First-principles data

MACE-MPA-0 (machine-learned potential) predicts that AgInTe2 [P-42_1m, No. 113] (biaxially strained by +4.5% in the (100) plane) has a cell volume per atom of 30.7 Å3/atom. As measured, unstrained AgInTe2 (I-42d) has a volume of 33.02 Å³/atom (diffraction). DFT-PBEsol gives CSiO4 [P-3m1, No. 164] a cell volume per atom of 13.8 Å3/atom. PBEsol+D3 predicts that CuPt-ordered In0.5Ga0.5Sb has a cell volume per atom of 31.5 Å3/atom. GFN1-xTB (tight binding) predicts that hcp Cu [P6_3/mmc, No. 194] has a cell volume per atom of 14.0 Å3/atom. Measurements on Cu (Fm-3m) find a volume of 11.81 Å³/atom (diffraction). rev-vdW-DF2 predicts that AlBAs2 [Amm2, No. 38] has a cell volume per atom of 21.7 Å3/atom. DFT-PBE gives TaP [P-6m2, No. 187] (biaxially strained by +1.2% in the (0001) plane) a cell volume per atom of 16.2 Å3/atom. PBE+D3(BJ) gives InB5N3Sb3 [C2] a cell volume per atom of 18.6 Å3/atom. DFT (LDA) gives InScYN3 [P3m1, No. 156] a cell volume per atom of 12.4 Å3/atom. PET-OMAD-S (machine-learned potential) gives 8H-ZnS (starting from P63mc structure 1) a cell volume per atom of 19.2 Å3/atom. As measured, it has a volume of 19.71 Å³/atom (8-layer polytype, diffraction). MACE-MPA-0 (machine-learned potential) predicts that Zr3Si3N8 [Imm2, No. 44] has a cell volume per atom of 12.1 Å3/atom. DFT-PBEsol gives MoTaN2 [P-3m1, No. 164] (biaxially strained by +0.8% in the (10-10) plane) a cell volume per atom of 10.3 Å3/atom. DFT-PBE gives NiPtCoCu [Pmmm, No. 47] a cell volume per atom of 12.5 Å3/atom. PBE+D3 predicts that Ga4Se3S [P3m1] (+1% biaxial strain in the (0001) plane) has a cell volume per atom of 24.6 Å3/atom. DFT-PBEsol gives wurtzite GaSb [P6_3mc, No. 186] (biaxially strained by -1% in the (10-10) plane) a cell volume per atom of 28.1 Å3/atom. rVV10 predicts that ordered W0.5Mo0.5Te1.25S0.25Se0.5 [Cm, No. 8] (biaxially strained by +1.2% in the (100) plane) has a cell volume per atom of 24.7 Å3/atom. PET-MAD-S 1.6 (machine-learned potential) predicts that HgPbSSe [P3m1, No. 156] has a cell volume per atom of 32.6 Å3/atom. PET-OMAD-S (machine-learned potential) gives Nb4NaO5F [P4/mmm, No. 123] (biaxially strained by -1% in the (001) plane) a cell volume per atom of 12.7 Å3/atom. PBE+U predicts that CoIrSr2O6 [P-1, No. 2] has a cell volume per atom of 12.7 Å3/atom. PET-MAD-S 1.6 (machine-learned potential) predicts that Ga5CoY [P4/mmm, No. 123] has a cell volume per atom of 16.9 Å3/atom. MACE-MPA-0 (machine-learned potential) gives NiRuSi2 [P2_1, No. 4] (biaxially strained by -2% in the (001) plane) a cell volume per atom of 12.0 Å3/atom. DFT-PBE gives HfSi2N4 [Cc, No. 9] (under uniaxial strain of -3.6% in the [100] direction) a cell volume per atom of 10.7 Å3/atom. PET-MAD-S 1.6 (machine-learned potential) gives GaIn2N3 [Imm2, No. 44] a cell volume per atom of 14.1 Å3/atom. GFN1-xTB (tight binding) predicts that Ga5InAs5Sb [P3m1, No. 156] has a cell volume per atom of 25.0 Å3/atom. PET-OMat-S (machine-learned potential) predicts that SnSi5Ge6 [Pmm2] (-1% uniaxial strain along [100]) has a cell volume per atom of 22.9 Å3/atom.